Computed values

TiNbNi2Si4 [P2/m] / MACE-MPA-0 (machine-learned potential) (remark: without LO-TO splitting) / highest zone-center phonon: 385 cm⁻¹
B2 TiPt [Pm-3m], at 6 GPa / PBEsol (remark: without LO-TO splitting) / highest zone-center phonon: 168 cm⁻¹
cubic lead(II) titanate / PET-OMat-S+D3(BJ) (machine-learned potential) (remark: without LO-TO splitting) / highest zone-center phonon: 480 cm⁻¹; vs expt.: PbTiO3 (tetragonal, P4mm): highest zone-centre phonon 794 cm⁻¹ (single crystal, A1(LO3) mode, Raman)
hexagonal ordered W0.5Mo0.5S2 [No. 187], 1 GPa / LDA (remark: without LO-TO splitting) / highest zone-center phonon: 475 cm⁻¹
wurtzite carborundum, uniaxial strain ∥ [1-100]: -3%, transverse dimensions constant / PBE (remark: without LO-TO splitting) / highest zone-center phonon: 835 cm⁻¹; vs expt.: unstrained SiC (3C (zinc blende), F-43m): highest zone-centre phonon 797.5 cm⁻¹ (292 K, FTIR reflectance)
monoclinic Mg2C2O3Se3 [No. 5] / PBE (remark: without LO-TO splitting) / highest zone-center phonon: 1655 cm⁻¹
γ-copper monobromide, uniaxial strain ε = -1% along [111] / optB86b-vdW (remark: without LO-TO splitting) / highest zone-center phonon: 135 cm⁻¹; vs expt.: unstrained CuBr (F-43m): highest zone-centre phonon 135 cm⁻¹ (77 K, inelastic neutron scattering)
In3Al2N2Sb3 [Imm2] / PET-OMat-S (machine-learned potential) (remark: without LO-TO splitting) / highest zone-center phonon: 711 cm⁻¹
tetragonal ordered Hf0.5Zr0.5N [No. 123] / PET-OMAD-S (machine-learned potential) (remark: without LO-TO splitting) / highest zone-center phonon: 526 cm⁻¹
tetragonal germanium(IV) oxide, shear strain of +2.25% between the [100] and [001] directions / PBEsol (remark: without LO-TO splitting) / highest zone-center phonon: 819 cm⁻¹; vs expt.: unstrained GeO2 (rutile, P42/mnm): highest zone-centre phonon 870 cm⁻¹ (single crystal, nonpolarized backscattering Raman)
Sc2MgO4 [R3m], at 2.5 GPa / PBEsol (remark: without LO-TO splitting) / highest zone-center phonon: 666 cm⁻¹
tetragonal ordered Sn0.5Si0.5C [No. 115], biaxially strained by +2.4% in the (001) plane, cell otherwise fixed / PBE (remark: without LO-TO splitting) / highest zone-center phonon: 645 cm⁻¹
rhombohedral ordered In0.5Al1.5O3 [No. 146] / PBE (remark: without LO-TO splitting) / highest zone-center phonon: 685 cm⁻¹
tetragonal BaLaCu2O6 [No. 123] / PBE (remark: without LO-TO splitting) / highest zone-center phonon: 502 cm⁻¹
trigonal ordered Cd0.5Zn0.5S [No. 156] / PBE+D3 (remark: without LO-TO splitting) / highest zone-center phonon: 330 cm⁻¹
orthorhombic ordered In0.5Ga0.5P0.5Sb0.5 [No. 25], biaxially strained by +2.4% in the (100) plane, cell otherwise fixed / SevenNet-l3i5+D3(BJ) (machine-learned potential) (remark: without LO-TO splitting) / highest zone-center phonon: 319 cm⁻¹